Simulation summary

| crystal | space group | theory | mean atomic volume at room temperature from a machine-learned force field with lattice vibrations [Å^3/atom] | experimental value |
|---|---|---|---|---|
| ZrSiO4 | I41/amd | a learned potential, at 300 K with vibrations, on a structure that the potential relaxed and DFT didn't | 10.87 | volume 10.95 Å³/atom (diffraction) |
| tetragonal BaWO4 | - | a learned potential, at 300 K with vibrations, on a structure that the potential relaxed and DFT didn't | 16.69 | - |
| Ba1 Cu2 O2 | I41/amd | a learned potential, at 300 K with vibrations, on a structure that the potential relaxed and DFT didn't | 16.49 | volume 16.48 Å³/atom (diffraction) |
| Ge1 Mg2 O4 | Fd-3m | a learned potential, at 300 K with vibrations, on a structure that the potential relaxed and DFT didn't | 10.00 | volume 10.01 Å³/atom (diffraction) |
| scheelite ZrGeO4 | - | a learned potential, at 300 K with vibrations, on a structure that the potential relaxed and DFT didn't | 10.38 | volume 10.41 Å³/atom (diffraction) |
| Ag1 Ga1 Se4 Zn2 | I-42m | a learned potential, at 300 K with vibrations, on a structure that the potential relaxed and DFT didn't | 23.52 | - |
| tetragonal Mo5Si3 | - | a learned potential, at 300 K with vibrations, on a structure that the potential relaxed and DFT didn't | 14.24 | volume 14.17 Å³/atom (diffraction) |
| half-Heusler LiMgP | F-43m | a learned potential, at 300 K with vibrations, on a structure that the potential relaxed and DFT didn't | 17.97 | - |
| Ge1 Hf3 O8 | I-42m | a learned potential, at 300 K with vibrations, on a structure that the potential relaxed and DFT didn't | 10.79 | - |
| Ge1 In2 Te1 | I-42d | a learned potential, at 300 K with vibrations, on a structure that the potential relaxed and DFT didn't | 31.88 | - |
| ThCr2Si2-type ScCo2Si2 | - | a learned potential, at 300 K with vibrations, on a structure that the potential relaxed and DFT didn't | 13.60 | - |
| Al2 Be1 N4 Si1 | Pc | a learned potential, at 300 K with vibrations, on a structure that the potential relaxed and DFT didn't | 9.39 | - |